Q: What does MACE-MPA-0 (machine-learned potential) give for the (11-20) surface of Pb3SSe2 [P-3m1] (4.3 Å film)?
A: The surface energy is 0.17 J/m2.

Q: What does r²SCAN give for a neutral Ta vacancy (site 1 of 3) in Ta5NbW6 [Immm, #71] (24-atom host supercell)?
A: The mean outward shift of the defect site's first shell of neighbours is -0.060 Å and the largest shift of a host atom is 0.065 Å.

Q: What does r²SCAN give for Cr at the Mo position in wolframite-type MgMoO4 (substitution level 1/4)?
A: The calculated widest gap near the Fermi level is 1.880 eV and the calculated gap between filled and empty levels is 1.880 eV.
Measurements on MgMoO4 (C2/m) find an optical gap of 4.97 eV (the energy at which the edge's Urbach tails converge, from 100 to 500 K, by optical absorption, on a single crystal).

Q: What does r²SCAN give for Nb2Mo3Si10 [Fmmm, #69]?
A: The formation energy is -0.44 eV/atom.

Task: estimate the N12-SX result for a (110)-oriented CdPo surface [F-43m, #216] (slab thickness = 14.2 Å).
Answer: electron affinity 3.99 eV

Task: estimate the r2SCAN+SOC result for a neutral Si vacancy (next to 8 Mo and 2 Ta) in TaMo4Si3 [C2/c, #15] (32-atom host supercell).
Answer: density of states within about 0.4 eV of the Fermi level 0.592 states/eV per atom

Task: estimate the r²SCAN result for Al at the Zn position (site 2 of 2) in La4Zn3Si5 [P-6m2, #187] (substitution level 1/9) (remark: doubtful).
Answer: substitution energy -0.11 eV

Task: estimate the HSE06+D3 result for Bi2SSeTe [Pm].
Answer: volume 30.1 Å³/atom